DFT (LDA) predicts that the (0 0 1) surface plane of Pd4Se [P-421c, #114] (11.3 Å film) (remark: doubtful: it includes the strain energy of another functional's geometry) has a surface energy of 1.62 J/m2. DFT (PBEsol) gives zinc blende cadmium telluride [F-43m, #216] a volume of 34.2 Å³/atom. Experimentally, it has a volume of 34.01 Å³/atom (diffraction). PW91 predicts that an ultrathin sheet of Ga6Se3TeS2 (remark: doubtful: it includes the strain energy of another functional's geometry) has an energy of mixing from Ga2SeS and Ga2SeTe as such sheets of -10.29 meV/atom. SevenNet-l3i5 (machine-learned potential) gives Ge2Sn3SiN8 [C2] a volume of 13.2 Å³/atom. DFT (PBEsol) predicts that the (11-20) surface plane of Sr2OS [R-3m, #166] (5.9 Å film) has an ionization potential of 3.88 eV. DFT (r2SCAN) gives the (1 1 0) surface plane of InGaP2 [Pmn21, #31] (7.1 Å film) a surface energy of 1.10 J/m2. r2SCAN+D3(BJ)-ATM gives Al substituting for Ge in TiGeSi [F222] (1 in 12) (remark: doubtful: it includes the strain energy of another functional's geometry) a substitution energy of 0.01 eV. DFT (PBEsol) predicts that the (100) surface of D022 VAl3 [I4/mmm] (5.6 Å film) has a magnetic moment of 0.11 μB/atom. DFT (LDA) gives the (1 1 0) surface plane of chalcopyrite ZGP [I-42d, #122] (5.8 Å film) an ionization potential of 5.53 eV. PBE+D3 predicts that the neutral Al vacancy (4-fold site) in Al4SnO8 [C2/m, #12] (39-atom cell) has a calculated widest gap near the Fermi level of 2.999 eV and a calculated gap between filled and empty levels of 0.091 eV. HSE06@PBE gives Zn2GeSiN4 [Pc] a calculated widest gap near the Fermi level of 4.184 eV and a calculated gap between filled and empty levels of 4.184 eV. DFT (r2SCAN) gives a neutral Zn vacancy (site 1 of 2) in MgZn3F8 [Immm] (36-atom cell, from the pure elements) a formation energy of 8.98 eV. PBE+D3(BJ) predicts that WSTe [P-3m1] (remark: doubtful: the gap is so narrow that the bands may be inverted) has an electron effective mass of 0.68 m_e. DFT (PBEsol) gives Ag3CuAu2In2 [Pmm2, #25] (remark: doubtful) a lattice constant b of 9.170 Å, a lattice constant c of 5.122 Å and a mean distance from Cu to its 10 nearest neighbours of 2.828 Å. SCAN gives the (0 0 1) surface plane of cubic tin monotelluride (15.7 Å film) an ionization potential of 4.04 eV. PET-OMat-S (machine-learned potential) gives NaGeN [P63mc, #186] a volume of 14.7 Å³/atom. DFT (r2SCAN) gives the (0 0 1) surface plane of anhydrite (calcium sulphate) (3.5 Å film) an electron affinity of 1.53 eV. DFT (PBEsol) predicts that ZrVNi4 [C2/m] has a volume of 12.6 Å³/atom. r2SCAN+D3(BJ) gives an ultrathin sheet of CdGeBr6 [R3, #146] (2 layers) an ionization potential of 7.25 eV. PBE+D3(BJ) predicts that an ultrathin sheet of Ta2Nb2SSe7 [Cm, #8] (2 layers) has a mean distance to the nearest neighbour of 2.550 Å, a height between the outermost atoms of 9.714 Å and a mean spacing of the layers of 6.319 Å. DFT (PBE) predicts that the (1 0 0) surface plane of yttrium tantalate (YTaO4) [I-4m2, #119] (4.0 Å film) has a mean distance to the nearest neighbour of 1.969 Å, a distance between the film's outermost nuclei of 3.101 Å and a shortest distance between two atoms of 1.835 Å. DFT (PBEsol) gives a (11-20) film of AlN (about 11 Å thick) an electron affinity of 2.89 eV. PBE+D3(BJ) predicts that a sheet of Ga2TeSe [P3m1] (3 layers) has a mean distance to the nearest neighbour of 2.518 Å, a height between the outermost atoms of 21.06 Å and a mean spacing of the layers of 8.077 Å. MACE-MPA-0+D3(BJ) (machine-learned potential) predicts that InGa3O6 [R3] has an energy of mixing from Ga2O3 and In2O3 in the R-3c structure of 20.79 meV/atom. r2SCAN+D3(BJ) predicts that an ultrathin sheet of In4TeSeS2 [Pm, #6] (2 layers) (remark: doubtful) has an electron affinity of 4.77 eV. DFT (PBE) gives the (1 1 0) surface plane of TiMnZnPb [Pmm2, #25] (7.1 Å film) (remark: doubtful) a calculated band gap of 0.00 eV. DFT (PBEsol) predicts that the (11-20) surface plane of Ti2CN [R-3m, #166] (9.0 Å film) has a mean distance to the nearest neighbour of 2.047 Å, a distance between the film's outermost nuclei of 7.577 Å and a shortest distance between two atoms of 1.986 Å. DFT (LDA) gives a P dopant on a S site (next to 1 Sn and 2 Zr) in a sheet of ZrSn2S6 (8.33% P) an ionization potential of 6.29 eV. WC predicts that the (0 1 0) surface plane of baddeleyite (zirconium oxide) (10.4 Å film) has an electron affinity of 0.81 eV. As measured, ZrO2 (phase not stated) has an electron affinity of 2.5 eV. rev-vdW-DF2 predicts that the neutral B vacancy in boron nitride (BN) [Fmm2, #42] (under +0.75% of biaxial strain in the (010) plane, 24-atom cell) (remark: doubtful: the moment doesn't fit the electron count, so bands are partly filled on this k-mesh) has a net spin moment of the cell of 2.513 μB and a largest spin moment on one atom of 0.572 μB. DFT (PBE) gives the (11-20) surface plane of CoAg [P-6m2, #187] (8.1 Å film) a surface energy of 0.93 J/m2. WC predicts that the (0 0 1) surface plane of rock salt lead(II) selenide [Fm-3m, #225] (15.4 Å film) has an electron affinity of 3.79 eV. As measured, PbSe (Fm-3m) has an electron affinity of 4.2 eV.